DFT results

## Al2Ca3O6 (R-3)
an estimate of Ce³⁺'s light (r²SCAN+U ΔSCF and a learned potential's force constants, scaled to measurement) results
remark: in a strongly distorted host
estimated energy of Ce³⁺'s 5d-4f emission: 2.66 eV

## MnRb2H6 (Fm-3m)
r²SCAN+rVV10 results
magnetic moment: 0.00 μB per atom

## PbSb2Te4 (R-3m)
r²SCAN+rVV10 results
density: 6.87 g/cm³
energy above competing phases: 11 meV/atom
cohesive energy: 2.90 eV/atom

## RhNi3La4 (Pmm2)
MS2 results
density: 7.79 g/cm³
states at Fermi level: 0.72 per eV per atom

## ZnMg3O4 (Pm-3m)
a search for surface states (r²SCAN) results
calculated reach of empty surface states into the gap: 0.59 eV
calculated reach of filled surface states into the gap: 0.19 eV
calculated part of the gap that surface states fill: 0.78 eV

## chalcopyrite CuGaS2 (I-42d)
an optimally tuned hybrid (PBE-based) results
tuned share of exact exchange at short range: 24.9 %
spread of the Wannier function that it's tuned on: 3.31 Å²

## (1 2 1) Hf2N surface (Pnnm)
r2SCAN results
work function: 3.31 eV

## VPt7Ca8F48 (R-3)
r²SCAN0 results
calculated band gap: 4.80 eV

## WBe35Se36 (P3m1)
r2SCAN results
formation energy: -0.85 eV per atom

## (0 0 1) Ta16Ni7PbO48 surface (P-1)
r²SCAN+U results
surface energy: 1.06 J/m²

## ZnCa4O5 (R-3m), ion: Mn2+, site: Ca
a hybrid's calculation of manganese's light (HSE06 ΔSCF on r²SCAN+U's structure, scaled to measurement) results
energy of Mn²⁺'s emission: 1.771 eV

## La6CoPb2 (Fm-3m)
r2SCAN results
formation energy: -0.47 eV per atom

## InBa (Cmcm)
r2SCAN results
mean energy of a set of vacancies: 0.87 eV

## HgCu2GeTeSe3 (Cm), neutral Cu vacancy defect (Vac_{Cu}), Cu-rich
r²SCAN+rVV10 results
formation energy: 0.30 eV

## Gd2NiPtO6 (P21/c), (011) surface
r2SCAN results
surface energy: 1.60 J/m²

## SnPb2O6 (C2/c)
HSE06 results
calculated band gap: 0.65 eV

## BeZn3Se4 (P-43m), vanadium-on-Zn substitution
the study of a defect (r²SCAN, against HSE06's band edges) results
defect's formation energy in mid-gap, under the growth that favours it: 1.21 eV

## Al2CoO4 spinel
r²SCAN+rVV10 results
volume: 9.4 Å³ per atom

## (1 0 0) Aurivillius-phase Ta2Bi2SrO9 surface (Cmc21)
r2SCAN results
adsorption energy of whole H2 in r2SCAN: -0.09 eV

## Hf2Ni3Si4 (Cmce)
r2SCAN results
mean energy of a set of vacancies: 1.49 eV

## (3 3 1) Heusler TiCo2Si surface
r2SCAN results
work function: 3.88 eV

## Al2Zn5S8 (C2)
r2SCAN results
volume: 20.2 Å³ per atom

## ZrNa2S3 (C2/m)
r²SCAN+rVV10 results
bulk modulus: 50 GPa

## (0 0 1) orthorhombic NiNdO3 surface
r2SCAN results
work function: 5.73 eV

## (1 0 1) HfCu2Ca2S5 surface (C2/m)
the study of adsorption in HSE06+D4 (starting from r²SCAN's structures) results
remark: at this coverage
adsorption energy of H by HSE06+D4: 0.12 eV

## Ti4V3Mn5 (Amm2), (011) surface
the study of adsorption in HSE06 (starting from r²SCAN's structures) results
remark: on one of two sides that nearly tie
adsorption energy of H by HSE06: -1.001 eV

## Ti8W2Os (C2/m)
r2SCAN results
remark: the magnetic order is undecided
largest atomic moment: 0.30 μB
magnetisation: 0.00 T
size of the spin polarisation at Fermi level: 0.00 %
lead of parallel spins over the best other order: -3 meV per magnetic atom

## MgNi2Sb (Fm-3m)
PBEsol results
volume: 14.1 Å³ per atom
measured: volume 13.84 Å³/atom (diffraction)

## Rh3LaSi2 (Imma)
r2SCAN results
shear modulus: 94 GPa
Young's modulus: 239 GPa

## MgBa2P2 (Cmc21)
r²SCAN+rVV10 results
calculated least direct gap: 1.41 eV

## Al8SbAs7 (F-43m)
HSE06 results
calculated band gap with spin-orbit coupling: 1.50 eV

## HgGd2S4 (I-42d)
r2SCAN results
formation energy: -1.69 eV per atom